- InCdScO4 (space group R3m, rhombohedral), under an applied pressure of 5 GPa: GGA-PBEsol static k value 12
- ordered Sn0.2Si0.8C (space group I-4m2, tetragonal), under biaxial strain of -0.75% in the (001) plane: PBE0 computed Eg (direct) 2.867 eV
- ordered Mg0.2Zn0.8S (space group R3m, rhombohedral), under an applied pressure of 16 GPa: mBJ directionally averaged hole effective mass (harmonic mean) 0.636 m0
- BaPI (space group Cc, monoclinic): PW91 arithmetic mean of the Voigt and Reuss shear moduli 8.99 GPa, E_VRH 24.32 GPa
- CoPdOS (space group R3m, rhombohedral), under biaxial strain of +1% in the (11-20) plane: GGA-PBEsol cell length a 3.031 Å, unit cell dimension c 19.26 Å, density 7.010 g cm⁻³, average nearest-neighbor distance ⟨dNN⟩ 2.026 Å, smallest first-neighbour distance of oxygen 1.994 Å, distance from O to its farthest first-shell neighbor 2.016 Å
- NbHfBa2O6 (space group P4/mmm, tetragonal), under an applied pressure of 8 GPa: PW91 computed band gap 0.0 eV
- MoWO2S2 (space group P-6m2, hexagonal): vdW-DF2 frequency of the lowest Γ-point optical mode (negative values denote imaginary frequencies) 16.83 cm⁻¹
- SbNi2AlO6 (space group R3, rhombohedral), under biaxial strain of +1% in the (0001) plane: PET-OMat-S (machine-learned potential) cell volume per atom 10 Å^3/atom
- Ru4Ge3Pb (space group R3, rhombohedral): GGA-PBEsol formation energy per atom -0.1 eV/atom
- ordered Ge1.5Si1.5N4 (space group Cc, monoclinic), under an applied pressure of 20 GPa: r²SCAN+D3(BJ) (remark: doubtful) directionally averaged hole effective mass (harmonic mean) 1.375 m0
- ordered Mg0.5Zn0.5O (space group R-3m, rhombohedral), -0.75% strain applied along the [0001] axis: HSE06@PBE computed band gap 4.5 eV [observed: Mg0.5Zn0.5O (alloy): band gap = 4.5 eV (film, metastable solid solution)]
- Ga3InSc2N6 (space group Pm, monoclinic): GGA-PBEsol cell length a 5.365 Å, cell parameter along the b axis 3.113 Å, unit cell dimension c 7.591 Å, density 6.522 g cm⁻³, average nearest-neighbor distance ⟨dNN⟩ 2.136 Å, angle β between the conventional lattice vectors a and c 90.06 deg
- NbTaTiC3 (space group Pm, monoclinic): SevenNet-l3i5 (machine-learned potential) frequency of the lowest Γ-point optical mode (negative values denote imaginary frequencies) 103.4 cm⁻¹
- SnZnAg6 (space group Pmm2, orthorhombic): PET-MAD-S 1.6 (machine-learned potential) (remark: without LO-TO splitting) highest optical phonon frequency at Γ 162 cm⁻¹
- LiSbS2 (space group R3m, rhombohedral): GGA-PBEsol directionally averaged hole effective mass (harmonic mean) 0.281 m0
- Nb4ZrC2N3 (space group R3m, rhombohedral): PET-MAD-S 1.6 (machine-learned potential) bulk elastic modulus 263 GPa
- Ni2Pt2MoTi (space group C2/m, monoclinic), under biaxial strain of +1% in the (001) plane: GGA-PBE electronic density of states near the Fermi level (within about 0.2 eV) 0.787 states/eV per atom, strain energy per atom 2.119 meV atom⁻¹, average in-plane stress (tensile positive) 2.696 GPa
- TaTiO4 (space group P-4m2, tetragonal): GGA-PBE electronic density of states near the Fermi level (within about 0.2 eV) 0.717 states/eV per atom, spin polarization around the Fermi energy 83.90 %, maximum local spin moment 0.617 μ_B
- zirconium monosilicide (space group Cmmm, orthorhombic): r²SCAN electronic density of states near the Fermi level (within about 0.2 eV) 0.406 states/eV per atom
- zinc-blende BP (space group F-43m), -4.5% uniaxial strain along [111], other dimensions held: r²SCAN computed Eg (direct) 3.118 eV [observed: BP (F-43m): smallest direct gap = 4.25 eV (film, photo- and electroreflectance)]
- ordered CdSe0.5S0.5 (space group P63mc, hexagonal): GGA-PBEsol formation energy per atom -0.6 eV/atom
- BaSrTi2O6 (space group Pm), +1.2% biaxial strain in the (001) plane: GGA-PBE strain energy per atom 1.552 meV atom⁻¹, average in-plane stress (tensile positive) 1.667 GPa
- SnNb2O6 (space group R3): MACE-MPA-0 (machine-learned potential) (remark: without LO-TO splitting) highest optical phonon frequency at Γ 889 cm⁻¹
- InBP2 (space group P-4m2, tetragonal), +3% (001) biaxial strain, out-of-plane dimension fixed: GW (G0W0 from PBE) computed Eg (direct) 0.891 eV
- ordered HgTe0.25Se0.75 (space group P-43m, cubic), +3% (001) biaxial strain, out-of-plane dimension fixed: Stillinger-Weber (force field) strain energy per atom 16.83 meV atom⁻¹, average in-plane stress (tensile positive) 2.889 GPa
- ordered CdSe0.25S0.75 (space group P-43m, cubic): HSE06@PBE computed Eg (direct) 1.818 eV
- LaTiAl2O6 (space group I-42m), at 1.5 GPa: r²SCAN directionally averaged hole effective mass (harmonic mean) 1.918 m0, maximum local spin moment 0.744 μ_B
- SnCd3Se2Te2 (space group Pm): rVV10 formation energy per atom -0.4 eV/atom
- B1 zirconium mononitride: LDA bulk elastic modulus 286 GPa [observed: bulk modulus = 248 GPa]
- SiGe (space group P3m1): Tersoff (force field) single-crystal elastic constant C44 51.36 GPa, polycrystalline Poisson's ratio ν (Hill average) 0.232, HV (empirical estimate) 8.493 GPa, vL (polycrystal) 6.405 km/s, transverse sound velocity vt of the polycrystalline aggregate 3.782 km/s, ΘD (elastic) 450.3 K
- WTaN2 (space group Imm2, orthorhombic): SCAN electronic density of states near the Fermi level (within about 0.2 eV) 0.334 states/eV per atom, mean Fermi velocity ⟨vF⟩ 5.582 10⁵ m/s
- FeBi2ScO6 (space group R3, rhombohedral), under biaxial strain of +0.5% in the (0001) plane: PBE+U maximum local spin moment 4.235 μ_B